Computed values

formula & symmetry & case & measured & method & calculated energy gap [eV] \\
\hline
rhombohedral Al₅N₂P₃ & #160 & - & - & N12-SX & 0.95 \\
AgCuGa2O4 & P-6m2 & at 1.5 GPa & - & RS-DDH & 1.98 \\
rhombohedral Ga₅Al₂PAs₆ & #160 & - & - & MS2 & 1.32 \\
tetragonal CaCuGaAl₂ & #107 & - & - & WC & 0.00 \\
tetragonal Y₄FeRuNi₂ & #139 & under biaxial strain of -2.25% in the (110) plane & - & DFT-LDA & 0.00 \\
orthorhombic YScPdCu & #38 & - & - & hybrid DFT (HSE06) & 0.00 \\
rhombohedral Nb₃Mo₃CuAl & #146 & - & - & BEEF-vdW & 0.00 \\
orthorhombic Ba₂Tl₂O₅ & #46 & - & - & DFT (PBEsol) & 0.00 \\
Li2CaPbBr6 & R3 & - & - & hybrid DFT (HSE06) & 4.62 \\
NiAs-type BaO & #194 & (101̄0)-plane biaxial strain: +2%, cell clamped out of plane & unstrained BaO (Fm-3m): band gap 4.2 eV (single crystal) & WC & 2.42 \\
rhombohedral In₃Ga₂P₄Sb & #160 & under biaxial strain of +1.6% in the (0001) plane & - & hybrid DFT (HSE06) & 0.00 \\
cubic TaRuAs & #216 & - & - & evGW0@r2SCAN & 0.85 \\
orthorhombic Na₂CuAs & #63 & uniaxially strained by -1% along [001] & - & r2SCANh & 1.39 \\
ZrPtSSe3 & Pm & - & - & HISS & 0.99 \\
CaNiF6 & R-3 & - & - & GW (G₀W₀@PBE) & 4.67 \\
tetragonal NaZnAsO₄ & #82 & - & - & HSEsol & 4.89 \\
monoclinic Cu₂HgSnSTe₃ & #8 & at a pressure of 4.5 GPa & - & optB88-vdW & 0.00 \\
rhombohedral Ga₂Al₅P₄As₃ & #160 & - & - & hybrid DFT (HSE06) & 1.83 \\
orthorhombic Cs₂Cu₂Cl₂IBr & #38 & - & - & DD-RSH-CAM & 5.23 \\
orthorhombic La₂ZnSi & #38 & fixed La₂AlSi cell & - & hybrid DFT (HSE06) & 0.00 \\
wurtzite MgSe & #186 & - & MgSe (zinc blende, F-43m): band gap 4.05 eV (300 K) & DFT (PBEsol) & 2.52 \\
trigonal In₂AlP₂As & #156 & under biaxial strain of -3% in the (0001) plane & - & M06 & 2.22 \\
rhombohedral Mg₂Pb₃S₃Se₂ & #166 & under biaxial strain of +2% in the (101̄0) plane & - & DFT (r2SCAN) & 0.71 \\
ScRuGa & P-62m & - & - & HISS & 0.00 \\
tetragonal AgCuIn₂Se₄ & #82 & - & AgCuIn2Se4 (alloy, I-42d): band gap 1.09 eV (film, 300 K, optical transmission) & M05-2X & 3.35 \\
tetragonal Ag₂GeMoN₄ & #82 & fixed Na₂GeMoN₄ cell & - & DFT-LDA & 1.00 \\
CsRbNa2ZrTiO6 & Amm2 & - & - & DFT (PBEsol) & 3.60 \\
orthorhombic ZrV₂CN₂ & #44 & fixed ZrNb₂CN₂ cell & - & hybrid DFT (HSE06) & 0.00 \\
Cu & Fm-3m & +2% uniaxial strain along [001], other dimensions held & unstrained Cu (Fm-3m): band gap 0 eV (a metal, no gap) & HISS & 0.00 \\
orthorhombic Sr₂ZnBi₂ & #36 & - & - & hybrid DFT (HSE06) & 0.38 \\
rhombohedral MgAgF₃ & #148 & - & - & hybrid DFT (HSE06) & 3.89 \\
orthorhombic Ca₂SnO₄ & #55 & under biaxial strain of +3% in the (001) plane & unstrained Ca2SnO4 (Pbam): band gap 5.05 eV & hybrid DFT (HSE06) & 4.42 \\